{"compound": "BiFeO3 (bismuth ferrite)", "space_group": "R-3, No. 148", "method": "PBEsol", "maximum local spin moment [μB]": 3.674, "measured": "BiFeO3 (rhombohedrally distorted perovskite, R3c): ordered moment = 4.11 μB (single crystal, for Fe)"}
{"compound": "CsF6GeNa", "space_group": "C2, No. 5", "method": "r2SCAN", "median energy of optical transitions [eV]": 15.00}